Simulation summary

- NaPuCO5 [P63/mmc], +3.6% biaxial strain in the (11-20) plane: PBE0 largest local magnetic moment (spin contribution) 2.435 μB
- triclinic CuS2O7 [P-1]: HSE06 hybrid DFT largest local magnetic moment (spin contribution) 0.815 μB
- Gd3NbO7 [C2221], +3% shear strain between [010] and [100]: DFT (PBEsol) largest local magnetic moment (spin contribution) 6.779 μB, ΔE vs. the undeformed cell 2.592 meV/atom, stress in shear 2.024 GPa
- NiWO4 [P2/c], +1.5% uniaxial strain along [010]: r2SCAN meta-GGA largest local magnetic moment (spin contribution) 1.668 μB, ΔE vs. the undeformed cell 1.261 meV/atom, uniaxial stress (tension positive) 2.729 GPa [lab value: unstrained NiWO4 (P2/c): ordered moment 2.25 μB (single crystal, for Ni, single-crystal neutron diffraction)]
- La2NiZrO6 [R-3], on the lattice of La2NiTiO6: r2SCAN meta-GGA largest local magnetic moment (spin contribution) 1.652 μB
- rhombohedral InMnAsSe [R3m]: HSE06 hybrid DFT (remark: not the ground state) largest local magnetic moment (spin contribution) 4.516 μB
- monoclinic SnFeLaPbO6 [Pc]: r2SCAN+rVV10 (remark: not the ground state) largest local magnetic moment (spin contribution) 4.043 μB
- tetragonal CoHgC4N4Se4 [I-4], +0.8% equibiaxial strain in (001): DFT-LDA largest local magnetic moment (spin contribution) 2.375 μB
- MgV2TaO6 [R3]: r2SCAN meta-GGA largest local magnetic moment (spin contribution) 2.263 μB
- A-type Pu2O3: r2SCAN+SOC largest local magnetic moment (spin contribution) 4.807 μB, maximum on-site orbital magnetic moment (absolute value) 1.298 μB [lab value: ordered moment 0.6 μB (powder, for Pu, neutron diffraction below the Neel temperature of 19 K)]
- rhombohedral RuLaBa2O6 [R-3], +1% uniaxial strain parallel to [0001]: MGGAC largest local magnetic moment (spin contribution) 2.242 μB [lab value: unstrained RuLaBa2O6 (P-1): ordered moment 1.96 μB (powder, for Ru, neutron diffraction)]
- monoclinic NbCrSr2O6 [C2/m], AFM, alternating (010) planes: mTASK largest local magnetic moment (spin contribution) 2.953 μB
- trigonal ordered MnSe0.5Te0.5 [P3m1]: r2SCAN+SOC (remark: not the ground state) largest local magnetic moment (spin contribution) 4.518 μB, maximum on-site orbital magnetic moment (absolute value) 0.013 μB
- Gd3RuO7 [Cmcm]: DFT (PBEsol) largest local magnetic moment (spin contribution) 6.796 μB
- C8H20AsLiO4 [C2/c], at 6 GPa: HSE06+D3(BJ) largest local magnetic moment (spin contribution) 0.769 μB
- orthorhombic CuK2C2O6 [Fdd2], under an applied pressure of 9 GPa: r2SCAN meta-GGA largest local magnetic moment (spin contribution) 0.665 μB
- monoclinic CuSr2F8 [C2/m]: DFT (PBEsol) largest local magnetic moment (spin contribution) 0.513 μB
- Cs2FeBrF6 [I4/mmm], +2.4% uniaxial strain along [110]: DFT (PBEsol) largest local magnetic moment (spin contribution) 4.048 μB, ΔE vs. the undeformed cell 0.999 meV/atom, uniaxial stress (tension positive) 0.895 GPa
- EuSrTi2O6 [I-42m]: HSE06 hybrid DFT largest local magnetic moment (spin contribution) 6.625 μB
- Rb4OsO4 [C2/m]: HSEsol largest local magnetic moment (spin contribution) 1.372 μB
- rhombohedral MnAlBSnO6 [R3], using the HgAlBSnO6 cell parameters: HSE06 hybrid DFT largest local magnetic moment (spin contribution) 4.588 μB
- orthorhombic FeAg3Cs2O4 [Ibam]: PBE+U largest local magnetic moment (spin contribution) 4.140 μB
- orthorhombic FeCu2GeSe4 [Pmn21]: GAM (remark: not the ground state) largest local magnetic moment (spin contribution) 3.298 μB
- tetragonal DyCd3 [I4/mmm]: DFT (PBEsol) (remark: doubtful: the cells may differ in a second way, such as a distortion that only some of them made, so their differences needn't come from the stated change) largest local magnetic moment (spin contribution) 4.551 μB
- orthorhombic VMgO3 [Cmcm]: mBJ largest local magnetic moment (spin contribution) 0.922 μB
- hexagonal CuNa6S4 [P63mc]: HSE06 hybrid DFT largest local magnetic moment (spin contribution) 0.496 μB
- ZrVSi2O7 [C2], spins alternating (010) planes: HSE06 hybrid DFT largest local magnetic moment (spin contribution) 2.663 μB
- orthorhombic In2MoSbO8 [Cmmm]: PBEsol+SOC largest local magnetic moment (spin contribution) 0.798 μB, maximum on-site orbital magnetic moment (absolute value) 0.018 μB
- rhombohedral OsCsF6 [R-3m], +0.5% uniaxial strain parallel to [1-100]: OFR2 largest local magnetic moment (spin contribution) 2.154 μB
- rhombohedral NiVLa2O6 [R-3], +0.5% equibiaxial strain in (0001): r2SCAN meta-GGA (remark: not the ground state) largest local magnetic moment (spin contribution) 1.622 μB, ΔE vs. the undeformed cell 0.514 meV/atom, mean in-plane normal stress in the tension-positive convention 1.661 GPa
- FeZn6 [Fm-3m], +1% biaxial strain in the (111) plane: DFT (PBEsol) (remark: doubtful) largest local magnetic moment (spin contribution) 1.278 μB
- trigonal Fe2MgSr3O9 [P-3m1], -1.5% equibiaxial strain in (0001): DFT (PBEsol) largest local magnetic moment (spin contribution) 2.216 μB, ΔE vs. the undeformed cell 5.424 meV/atom, mean in-plane normal stress in the tension-positive convention -4.956 GPa